- TaNbMo₂ (Fm3̄m), with the lattice vectors of TaWMo₂: PET-MAD-S 1.6 (machine-learned potential) longitudinal wave speed c_L in a polycrystal 4.862 km/s, v_t (polycrystal) 2.551 km/s, Θ_D (elastic) 335.1 K
- Li₂RhGa (F4̄3m): PET-OMAD-S (machine-learned potential) longitudinal wave speed c_L in a polycrystal 4.811 km/s, v_t (polycrystal) 2.486 km/s, Θ_D (elastic) 353.2 K
- inverse perovskite Ca₃NTl: PET-OMAD-S (machine-learned potential) longitudinal wave speed c_L in a polycrystal 4.353 km/s, v_t (polycrystal) 2.487 km/s, Θ_D (elastic) 288.6 K
- TaWVRu (F-43m): MACE-MPA-0 (machine-learned potential) longitudinal wave speed c_L in a polycrystal 5.468 km/s, v_t (polycrystal) 2.609 km/s, Θ_D (elastic) 351.3 K
- Heusler ZrNi2In (Fm-3m): PET-OMAD-S (machine-learned potential) longitudinal wave speed c_L in a polycrystal 4.941 km/s, v_t (polycrystal) 2.482 km/s, Θ_D (elastic) 335.1 K
- rocksalt cadmium telluride (Fm3̄m): DFT (PBEsol) longitudinal wave speed c_L in a polycrystal 3.418 km/s, v_t (polycrystal) 1.731 km/s, Θ_D (elastic) 192.4 K; vs measured: CdTe (sphalerite, F-43m): Debye temperature 164 K (0 K); CdTe (zincblende, F-43m): longitudinal speed of sound 3.4 km/s (300 K), transverse speed of sound 1.7 km/s (300 K)
- zincblende zinc(II) sulfide, +2% [110] uniaxial strain: DFT (PBEsol) longitudinal wave speed c_L in a polycrystal 5.415 km/s, v_t (polycrystal) 2.869 km/s, Θ_D (elastic) 355.9 K; vs measured: unstrained ZnS (F-43m): longitudinal speed of sound 5.398 km/s (295 K, Voigt-Reuss-Hill average of measured elastic constants); unstrained ZnS (sphalerite, F-43m): transverse speed of sound 2.56 km/s (mean value for mineral); unstrained ZnS (zincblende, F-43m): Debye temperature 315 K
- cubic magnesium silicide: DFT (PBEsol) longitudinal wave speed c_L in a polycrystal 7.676 km/s, v_t (polycrystal) 4.822 km/s, Θ_D (elastic) 572.5 K; vs measured: Debye temperature 398 K
- antifluorite disodium oxide: PET-OMAD-S (machine-learned potential) longitudinal wave speed c_L in a polycrystal 6.061 km/s, v_t (polycrystal) 3.512 km/s, Θ_D (elastic) 479.5 K
- antifluorite K2Se (Fm-3m): PET-OMAD-S (machine-learned potential) longitudinal wave speed c_L in a polycrystal 3.337 km/s, v_t (polycrystal) 1.807 km/s, Θ_D (elastic) 180.6 K
- β-mercuric sulfide, P = 2 GPa: DFT (PBEsol) longitudinal wave speed c_L in a polycrystal 3.372 km/s, v_t (polycrystal) 1.345 km/s, Θ_D (elastic) 155.6 K; vs measured: HgS (cinnabar, P3121) at ambient pressure: longitudinal speed of sound 2.4 km/s, transverse speed of sound 1.27 km/s; HgS (phase not stated) at ambient pressure: Debye temperature 152 K (calorimetric, extrapolated to 0 K)
- B1 rubidium bromide: PET-OMAD-S (machine-learned potential) longitudinal wave speed c_L in a polycrystal 2.505 km/s, v_t (polycrystal) 1.408 km/s, Θ_D (elastic) 136.3 K; vs measured: longitudinal speed of sound 2.59 km/s (at 298 K), transverse speed of sound 1.37 km/s (B1, polycrystal), Debye temperature 131 K (calorimetric, limit T to 0 K)
- cubic indium(III) phosphide (F4̄3m), biaxial ε_∥ = +0.75%, (111) plane: DFT (PBEsol) longitudinal wave speed c_L in a polycrystal 4.742 km/s, v_t (polycrystal) 2.605 km/s, Θ_D (elastic) 293.0 K; vs measured: unstrained InP (F-43m): transverse speed of sound 3.1 km/s; unstrained InP (zincblende, F-43m): longitudinal speed of sound 5.13 km/s (300 K), Debye temperature 321 K (300 K)
- CuAu-ordered InGaP₂ (P4̄m2): DFT (PBEsol) longitudinal wave speed c_L in a polycrystal 5.334 km/s, v_t (polycrystal) 2.992 km/s, Θ_D (elastic) 350.5 K
- alpha-germanium monotelluride, biaxial ε_∥ = +2%, (0001) plane: DFT (PBEsol) longitudinal wave speed c_L in a polycrystal 3.375 km/s, v_t (polycrystal) 1.922 km/s, Θ_D (elastic) 212.5 K; vs measured: unstrained GeTe (R3m): Debye temperature 166 K (calorimetric, from liquid-helium-range heat capacity); unstrained GeTe (rhombohedral, R3m): longitudinal speed of sound 3.384 km/s (ceramic, 300 K, ultrasonic flaw detector), transverse speed of sound 1.959 km/s (ceramic, 300 K, ultrasonic flaw detector)
- zincblende gallium antimonide: PET-OMAD-S (machine-learned potential) longitudinal wave speed c_L in a polycrystal 3.846 km/s, v_t (polycrystal) 2.156 km/s, Θ_D (elastic) 233.8 K; vs measured: longitudinal speed of sound 4.3 km/s, transverse speed of sound 2.52 km/s, Debye temperature 265 K (bulk value)